{"compound": "thallium silver uranium selenide (Tl2Ag2USe4)", "space_group": "C2/m", "method": "r²SCAN+rVV10", "V/N [A^3/atom]": 25.9, "experiment": "volume = 25.67 Å³/atom (100 K, diffraction)"}
{"compound": "AgPdSnSe4", "space_group": "Imma", "method": "r2SCAN meta-GGA", "V/N [A^3/atom]": 24.0}
{"compound": "copper nickel telluride (Cu3Ni3Te8)", "space_group": "R-3m", "method": "r2SCAN meta-GGA", "V/N [A^3/atom]": 22.9}
{"compound": "C8H12N2O8Zn", "space_group": "P21/c", "method": "r²SCAN+rVV10", "V/N [A^3/atom]": 9.0}
{"compound": "Cs2LiScBi2", "space_group": "Ibam", "method": "r²SCAN+rVV10", "V/N [A^3/atom]": 38.2}
{"compound": "indium rhodium sulfide (InRh4S8)", "space_group": "F-43m", "method": "r2SCAN meta-GGA", "V/N [A^3/atom]": 19.8}
{"compound": "sodium thallium calcium iodide (NaTlCa2I6)", "space_group": "R3", "method": "r²SCAN+rVV10", "V/N [A^3/atom]": 40.7}
{"compound": "hafnium nickel phosphide (HfNi5P)", "space_group": "P4/mmm", "method": "r2SCAN meta-GGA", "V/N [A^3/atom]": 12.2}
{"compound": "Rb2K2Sb2O5", "space_group": "Cm", "method": "r2SCAN meta-GGA", "V/N [A^3/atom]": 22.5}
{"compound": "intermetallic Mg3NiIr2", "space_group": "Cmmm", "method": "r2SCAN meta-GGA", "V/N [A^3/atom]": 14.5}
{"compound": "lanthanum iridium silicide (LaIr5Si2)", "space_group": "Immm", "method": "r2SCAN meta-GGA", "V/N [A^3/atom]": 16.2}
{"compound": "intermetallic La8Au2Al", "space_group": "Imm2", "method": "r2SCAN meta-GGA", "V/N [A^3/atom]": 31.6}
{"compound": "Fe2Al9", "space_group": "P21/c", "method": "r2SCAN meta-GGA", "V/N [A^3/atom]": 15.0}
{"compound": "lanthanum indium sulfide (La3In5S12)", "space_group": "Ia-3d", "method": "r²SCAN+rVV10", "V/N [A^3/atom]": 25.0}
{"compound": "yttrium scandium selenide (YScSe3)", "space_group": "Cmcm", "method": "r2SCAN meta-GGA", "V/N [A^3/atom]": 23.7}
{"compound": "intermetallic Y8SnBi5", "space_group": "I-4", "method": "r²SCAN+rVV10", "V/N [A^3/atom]": 29.1}
{"compound": "AlP3N3Cl9", "space_group": "Pmn21", "method": "r²SCAN+rVV10", "V/N [A^3/atom]": 23.3, "experiment": "volume = 23.64 Å³/atom (100 K, diffraction)"}
{"compound": "Sr10Pd", "space_group": "C2/m", "method": "r2SCAN meta-GGA", "V/N [A^3/atom]": 52.4}
{"compound": "Hf3RhCu2Al3", "space_group": "P-62m", "method": "r2SCAN meta-GGA", "V/N [A^3/atom]": 16.4}
{"compound": "intermetallic Hf5FeZn4", "space_group": "P4/mmm", "method": "r2SCAN meta-GGA", "V/N [A^3/atom]": 17.3}
{"compound": "Sc3AuZn8", "space_group": "R3m", "method": "r2SCAN meta-GGA", "V/N [A^3/atom]": 16.0}
{"compound": "Na3FeTe2O9", "space_group": "C2/m", "method": "r²SCAN+U", "V/N [A^3/atom]": 11.5}
{"compound": "Rb2NiHCl6", "space_group": "C2/m", "method": "r²SCAN+U+rVV10", "V/N [A^3/atom]": 23.5}
{"compound": "sodium lead mercury chloride (Na2PbHgCl6)", "space_group": "R3", "method": "r²SCAN+rVV10", "V/N [A^3/atom]": 26.3}
{"compound": "C16H13NO2S", "space_group": "Cc", "method": "r²SCAN+rVV10", "V/N [A^3/atom]": 9.6}
{"compound": "potassium yttrium copper sulfide (KYCuS3)", "space_group": "P21/m", "method": "r²SCAN+rVV10", "V/N [A^3/atom]": 24.4}
{"compound": "lanthanum magnesium iridium antimonide (La2MgIr3Sb4)", "space_group": "P-4m2", "method": "r2SCAN meta-GGA", "V/N [A^3/atom]": 22.7}
{"compound": "barium calcium magnesium selenide (BaCaMgSe3)", "space_group": "Cmcm", "method": "r²SCAN+rVV10", "V/N [A^3/atom]": 28.1}
{"compound": "intermetallic YAg6Sn6", "space_group": "Immm", "method": "r2SCAN meta-GGA", "V/N [A^3/atom]": 22.1}
{"compound": "manganese titanium oxide (MnTi2O5)", "space_group": "C2/c", "method": "r²SCAN+U", "V/N [A^3/atom]": 11.0}
{"compound": "lithium aluminum ruthenium oxide (Li4AlRuO6)", "space_group": "C2", "method": "r2SCAN meta-GGA", "V/N [A^3/atom]": 8.5}
{"compound": "LaRuPN", "space_group": "P4/nmm", "method": "r2SCAN meta-GGA", "V/N [A^3/atom]": 15.9}